Computed values

crystal	space group	system	functional	remark	calculated E_gap [eV]	expt.
Cu3Si	Cmmm, no. 65	-	hybrid DFT (HSE06)	-	0.00	-
Tl4O4Cl2IBr	Fmm2	-	rVV10	doubtful: the gap is so narrow that the bands may be crossed or inverted	0.06	-
ordered Mg0.75Zn0.25S0.5Se0.5	C2, no. 5	-	DD-PBE0	-	4.15	-
Zr2BiSb	R3m, no. 160	-0.75% uniaxial strain along [0001]	DFT (PBEsol)	-	0.00	-
LiBiS2	R-3m, no. 166	+0.75% biaxial strain in the (0001) plane	evGW@r2SCAN	-	2.19	-
TaIr	Cmmm, no. 65	-	DFT (r2SCAN)	-	0.00	-
Pb2HgSn2S5	R-3m, no. 166	-	hybrid DFT (HSE06)	-	0.68	-
MgP4	P21/c, no. 14	at 7.5 GPa	DFT (PBEsol)	doubtful: the gap is so narrow that the bands may be crossed or inverted	0.04	-
Cd5HgSe2Te4	C2	-	PBE0	-	1.69	-
Ca2ScNbO6	Fm-3m, no. 225	-	RS-DDH	-	4.85	-
ordered TiPtGe0.5Si0.5	R3m, no. 160	-2.25% uniaxial strain along [0001]	hybrid DFT (HSE06)	-	1.55	-
La2AgAuIn2Ga4	C2	-1.6% biaxial strain in the (001) plane	HSEsol+SOC	-	0.00	-
rock-salt PbSe	Fm-3m, no. 225	-	B3LYP	-	1.45	band gap 0.27 eV (approximate)
SrZnO2	P3121, no. 152	-	hybrid DFT (HSE06)	-	3.86	SrZnO2 (Pnma): band gap 3.95 eV (nanostructure, optical absorption edge)
Ag3Al2GaO6	C2/m, no. 12	-	AM05	-	1.19	-
LaPdSb	F-43m, no. 216	-	SCAN+rVV10	-	0.47	-